Formula & Symmetry & expt. & Functional & V/N [Å³ per atom] \\
\hline
Ba2Pt5B4 & C2/m, No. 12 & - & r2SCAN & 16 \\
FeB & Cmcm, No. 63 & FeB (Pnma): volume 8.23 Å³/atom (300 K, diffraction) & r2SCAN & 8 \\
Ba4SiBr4 & C2/m, No. 12 & - & r2SCAN+rVV10 & 38 \\
HfCo2P2 & I4/mmm, No. 139 & - & r2SCAN & 12 \\
Rb3Sc3US8 & R-3m, No. 166 & - & r2SCAN+rVV10 & 26 \\
Ti5MnGa2 & I4/mmm & - & r2SCAN & 16 \\
CsNd2CuS4 & Cmcm, No. 63 & - & r2SCAN+rVV10 & 26 \\
K3Sm2TbSe6 & C2/m & - & r2SCAN+rVV10 & 29 \\
Hf5ZrN5 & C2/m, No. 12 & - & r2SCAN & 13 \\
Tl6O2Se & P31m & - & r2SCAN+rVV10 & 26 \\
Ba2BiScO5 & Cmc21 & - & r2SCAN & 17 \\
Hf4TaN4 & I4/m, No. 87 & - & r2SCAN & 12 \\